formula & symmetry & case & theory & result & experiment \\
\hline
B$_6$Ni$_{20}$Sn$_3$ & Fm$\bar{3}$m, no. 225 & uniaxial strain ∥ [111]: -1.5% & r2SCAN meta-GGA & lattice constant a 10.57 Å; density 8.980 g/cm³; mean distance to the nearest neighbour 2.124 Å; shortest distance from Ni to its first shell of neighbours 2.048 Å; longest distance from Ni to its first shell of neighbours 2.130 Å; mean transverse strain 0.496 % & unstrained B6Ni20Sn3 (Fm-3m): a = 10.598 Å (diffraction) \\
CoIrRu$_2$Si$_8$ & R3m, no. 160 & - & DFT (PBEsol) & lattice constant a 3.800 Å; lattice constant c 41.16 Å; density 6.562 g/cm³; mean distance to the nearest neighbour 2.374 Å; shortest distance from Co to its first shell of neighbours 2.246 Å; longest distance from Co to its first shell of neighbours 2.338 Å & - \\
GaNi$_2$ & P6$_3$/mmc, no. 194 & - & DFT (PBEsol) & lattice constant a 4.002 Å; lattice constant c 4.958 Å; density 9.039 g/cm³; mean distance to the nearest neighbour 2.366 Å & a = 3.99, c = 4.97 Å (B8) \\
BiBr$_2$F$_2$Na & P4mm, no. 99 & (001)-plane biaxial strain: +2% & DFT (PBE) & lattice constant a 4.184 Å; lattice constant c 7.016 Å; density 5.811 g/cm³; mean distance to the nearest neighbour 2.669 Å; strain normal to the (001) plane -2.537 % & - \\
CrN & I4/mmm & - & DFT (PBE) & lattice constant a 2.932 Å; lattice constant c 4.119 Å; density 6.192 g/cm³; mean distance to the nearest neighbour 2.060 Å & CrN (cubic, Fm-3m): density = 6.141 g/cm³ (X-ray density) \\
Fe$_4$Ni$_2$PdPt & Pmm2, no. 25 & (100)-plane biaxial strain: -3% & DFT (PBEsol) & lattice constant a 3.747 Å; lattice constant b 3.545 Å; lattice constant c 7.125 Å; density 11.27 g/cm³; mean distance to the nearest neighbour 2.500 Å; shortest distance from Ni to its first shell of neighbours 2.485 Å & - \\
AgMo & Cmmm, no. 65 & uniaxial strain ∥ [100]: -1.2% & DFT (PBEsol) & lattice constant a 3.369 Å; lattice constant b 4.040 Å; lattice constant c 4.629 Å; density 10.74 g/cm³; mean distance to the nearest neighbour 2.630 Å; shortest distance from Ag to its first shell of neighbours 2.630 Å & - \\
21R-SiC & R3m & - & DFT-LDA & lattice constant a 3.067 Å; lattice constant c 52.66 Å; density 3.259 g/cm³; mean distance to the nearest neighbour 1.878 Å; shortest distance from Si to its first shell of neighbours 1.877 Å; longest distance from Si to its first shell of neighbours 1.886 Å & a = 3.073, c = 52.78 Å (21R (ccchcch stacking), hexagonal axes); SiC (4-layer polytype, P63mc): density = 3.2 g/cm³ (ceramic, sintered, mixed 4H/6H, powder with 1.69 wt% O) \\
Li$_2$NiO$_7$Ta$_2$ & Cmcm, no. 63 & - & PBE+U & lattice constant a 18.25 Å; lattice constant b 5.299 Å; lattice constant c 5.637 Å & - \\
Ba$_2$CuHgO$_4$ & P4/mmm, no. 123 & (001)-plane biaxial strain: -3% & DFT-LDA & lattice constant a 3.688 Å; lattice constant c 9.625 Å; density 7.645 g/cm³; mean distance to the nearest neighbour 2.090 Å; shortest distance from O to its first shell of neighbours 1.844 Å; longest distance from O to its first shell of neighbours 1.955 Å & unstrained Ba2CuHgO4 (P4/mmm): a = 3.878, c = 9.507 Å \\
α-Al$_2$O$_3$ & - & - & DFT (PBEsol) & lattice constant a 4.775 Å; lattice constant c 13.01 Å; density 3.954 g/cm³; mean distance to the nearest neighbour 1.862 Å; shortest distance from Al to another atom 1.862 Å & a = 4.759, c = 12.989 Å (α, corundum (ruby), single crystal, ruby, about 0.05% Cr2O3), density = 3.99 g/cm³ (hexagonal, 298 K) \\
LuO$_7$Si$_2$Y & C2, no. 5 & (001)-plane biaxial strain: +1.6% & DFT (PBE) & lattice constant a 6.977 Å; lattice constant b 9.142 Å; lattice constant c 4.703 Å; density 4.898 g/cm³; mean distance to the nearest neighbour 1.757 Å; shortest distance from O to its first shell of neighbours 1.643 Å & - \\
Ba$_4$KOSb$_3$ & I4/mcm, no. 140 & (010)-plane biaxial strain: -2.25% & r2SCAN meta-GGA & lattice constant a 8.880 Å; lattice constant c 16.31 Å; density 5.012 g/cm³; mean distance to the nearest neighbour 2.848 Å; shortest distance from K to its first shell of neighbours 3.540 Å; longest distance from K to its first shell of neighbours 3.594 Å & unstrained Ba4KOSb3 (I4/mcm): a = 8.824, c = 16.594 Å \\
ordered WSe$_{1.5}$Te$_{0.5}$ & P3m1, no. 156 & - & rev-vdW-DF2 & lattice constant a 3.359 Å; lattice constant c 13.35 Å; density 9.323 g/cm³; mean distance to the nearest neighbour 2.581 Å; shortest distance from Te to its first shell of neighbours 2.719 Å; longest distance from Te to its first shell of neighbours 2.719 Å & - \\
As$_5$In$_6$P & Pm, no. 6 & - & r2SCAN meta-GGA & lattice constant a 7.437 Å; lattice constant b 4.298 Å; lattice constant c 10.52 Å; density 5.405 g/cm³; mean distance to the nearest neighbour 2.616 Å; β of the conventional cell 90.05 ° & - \\
Al$_2$GaInSe$_6$ & Cm, no. 8 & - & r2SCAN meta-GGA & lattice constant a 16.82 Å; lattice constant b 3.804 Å; lattice constant c 10.76 Å; density 4.174 g/cm³; mean distance to the nearest neighbour 2.426 Å; β of the conventional cell 124.6 ° & - \\